Calculations on the Hf_In defect in AlInMgTe4 (I-4) (1-in-5 replacement) with LAK yield a calculated widest gap near the Fermi level of 1.256 eV and a calculated gap between filled and empty levels of 0.871 eV.

With evGW0@r2SCAN, we obtain for the S_Te defect in BeCu2SnTe4 (I-4) (1-in-16 replacement) a calculated widest gap near the Fermi level of 0.480 eV and a calculated gap between filled and empty levels of 0.480 eV.

With HSE12s, we obtain for the I_Te defect (next to 2 Hf and 1 Zr) in Hf3S5Te3Zr (Pm) (1-in-6 replacement) a calculated widest gap near the Fermi level of 0.283 eV and a calculated gap between filled and empty levels of 0.000 eV.

With vdW-DF-cx, we obtain for ε-InSe (P-6m2) a calculated widest gap near the Fermi level of 0.249 eV and a calculated gap between filled and empty levels of 0.249 eV. In the lab, it shows a band gap of 1.31 eV (4 K, near-band-edge photoluminescence peak).

With vdW-DF-C09, we obtain for Ga2N8Si3Zn3 (Cmm2) a calculated widest gap near the Fermi level of 0.549 eV and a calculated gap between filled and empty levels of 0.549 eV.

Calculations on a neutral H vacancy (site 1 of 2) in K4H3Cl (Cmmm) (48-atom cell) with HISS yield a calculated widest gap near the Fermi level of 2.907 eV, a calculated gap between filled and empty levels of 1.292 eV, a net spin moment of the cell of 1 μB and a largest spin moment on one atom of 0.024 μB.

Calculations on the neutral H_i defect in F3Lu (Pm-3m) (32-atom supercell) with HSE06 yield a calculated widest gap near the Fermi level of 6.545 eV, a calculated gap between filled and empty levels of 6.545 eV, a net spin moment of the cell of 1 μB and a largest spin moment on one atom of 0.913 μB.

With CAM-B3LYP, we obtain for Pt2SSe (P-4m2) a calculated widest gap near the Fermi level of 4.058 eV and a calculated gap between filled and empty levels of 4.058 eV.

With HSE06, we obtain for HgTe2Zn (P1) a calculated widest gap near the Fermi level of 0.869 eV and a calculated gap between filled and empty levels of 0.869 eV.

With DD-RSH-CAM, we obtain for a neutral O vacancy (site 5 of 9) in La2Y3LuO9 (P3m1) (45-atom cell) a calculated widest gap near the Fermi level of 3.576 eV and a calculated gap between filled and empty levels of 2.760 eV.

Calculations on the Zn_Cd defect in Cd2H2O6S (C2/c) (1-in-8 replacement) with DD-RSH-CAM yield a calculated widest gap near the Fermi level of 7.062 eV and a calculated gap between filled and empty levels of 7.062 eV.

Calculations on the Sn_As defect in As2Cu3K2Rb (R-3m) (1-in-8 replacement) with HSE06 yield a calculated widest gap near the Fermi level of 0.842 eV, a calculated gap between filled and empty levels of 0.000 eV, a net spin moment of the cell of 1 μB and a largest spin moment on one atom of 0.262 μB.

With HSEsol, we obtain for pyrite-type MgO2 a calculated widest gap near the Fermi level of 6.603 eV and a calculated gap between filled and empty levels of 6.603 eV. As measured, MgO2 (Pa-3) has an optical gap of 4.41 eV (nanostructure, UV-Vis absorption).

With WC, we obtain for alpha-AgGaO2 a calculated widest gap near the Fermi level of 0.625 eV and a calculated gap between filled and empty levels of 0.625 eV. When it is measured, the band gap is 2.38 eV (α, delafossite).

Calculations on the Au_Tl defect in Cs2F6NaTl (Fm-3m) (1-in-4 replacement) with HSE06 (remark: doubtful) yield a calculated widest gap near the Fermi level of 3.079 eV.

Calculations on SrCa5S6 (C2/m) with DD-PBE0 yield a calculated widest gap near the Fermi level of 3.949 eV and a calculated gap between filled and empty levels of 3.949 eV.